SbO₂ (C2) was studied in r2SCAN meta-GGA, where its atomic volume equals 17.2 Å³/atom. When SbO2 (Pna21) is measured, the volume is 12.81 Å³/atom (diffraction).